Calculated properties

When Ge3SiO8 (R-3) (+2.4% biaxial strain in the (0001) plane) is calculated with GW (G0W0@PBEsol), the computed bandgap is 2.63 eV. When potassium hexachlorotungstate(IV) (Fm-3m) is calculated with PBEsol, the volume is 25.2 A^3/atom. We ran LDA on TiNb2N3 (P4/mmm) ([110], [001] shear strain component = +2.25%) and found that its average DOS within approximately ±0.4 eV of the Fermi level is 0.463 states/eV per atom. When lanthanum hexaboride (Pm-3m) is calculated with PBE, the volume is 10.2 A^3/atom. Experimentally, it has a volume of 10.26 Å³/atom (diffraction).